DFT results

Task: estimate the DFT-r2SCAN result for NbIrSi (space group #74).
Answer: formation enthalpy -0.72 eV/atom

Task: estimate the DFT-r2SCAN result for Ga$_{2}$Al$_{3}$N$_{3}$P$_{2}$ (space group #160).
Answer: formation enthalpy -0.72 eV/atom

Q: What does DFT-HSE06 give for KCN (space group R3m) (at 10 GPa)?
A: The V/N is 15.1 Å3/atom.

Q: What does DFT-r2SCAN give for NaSbS$_{2}$ (sodium antimony disulfide) (space group #12) (-1.5% biaxial strain in the (001) plane)?
A: The V/N is 22.8 Å3/atom.
As measured, unstrained NaSbS2 (P-1) has a volume of 23.95 Å³/atom (diffraction).